Q: What does PET-OMAD-S (machine-learned potential) give for hexagonal WN2 (tungsten dinitride) (space group P-6m2, hexagonal)?
A: The volume is 9 Å3/atom.
Experiment gives WN2 (R-3m) a volume of 13.18 Å³/atom (diffraction).

Q: What does r2SCAN give for orthorhombic Ag2CsIBrCl (space group Amm2, orthorhombic) (periodic 1/1 multilayer)?
A: The theoretical density is 4.503 g/cc, the mean distance to the closest neighbouring atom is 2.834 Å, the lattice constant a is 5.841 Å, the lattice parameter b is 10.77 Å, the c-axis lattice parameter is 13.86 Å and the average distance d_avg from Cl to the 2 nearest atoms is 2.565 Å.

Task: estimate the r2SCAN result for hexagonal MoTaC2 (space group P-6m2, hexagonal) (periodic 4/4 multilayer).
Answer: formation enthalpy -0.2 eV per atom

Task: estimate the PET-OMAD-S (machine-learned potential) result for tetragonal Ir3Hf2 (space group I4/mmm, tetragonal).
Answer: elastic tensor component C11 153.9 GPa, elastic tensor component C12 304.7 GPa, elastic tensor component C13 178.8 GPa, elastic tensor component C33 262.4 GPa, elastic tensor component C44 33.16 GPa and frequency of the highest optical mode at Γ in the computed cell 172.9 cm^-1

Q: What does r2SCAN give for tetragonal RhCoBaP2 (space group I-4m2, tetragonal)?
A: The mean density of states in a window of roughly ±0.4 eV centred on EF is 0.708 states/eV per atom.

Task: estimate the PBEsol result for tetragonal YLaC4 (space group P4/mmm, tetragonal) (periodic 1/1 multilayer).
Answer: mean density of states in a window of roughly ±0.4 eV centred on EF 0.304 states/eV per atom

Q: What does PBEsol+DMFT give for ZnTi2N MAX phase?
A: The largest paramagnetic-state d-shell local moment at long times is 0.109 μB, the largest unscreened (instantaneous) d-shell local moment is 1.576 μB and the QP mass enhancement is 1.187.

Q: What does MACE-MPA-0 (machine-learned potential) give for monoclinic SnInTi6 (space group P21/m, monoclinic) (periodic 2/2 multilayer)?
A: The arithmetic mean of the Voigt and Reuss shear moduli is 31.41 GPa, the Hill-averaged Young's modulus is 86.68 GPa, the Hill-averaged Poisson ratio is 0.380, the polycrystalline longitudinal elastic wave velocity vl is 5.206 km/s, the shear sound speed (polycrystalline) is 2.291 km/s and the Debye temperature from elastic constants is 293.4 K.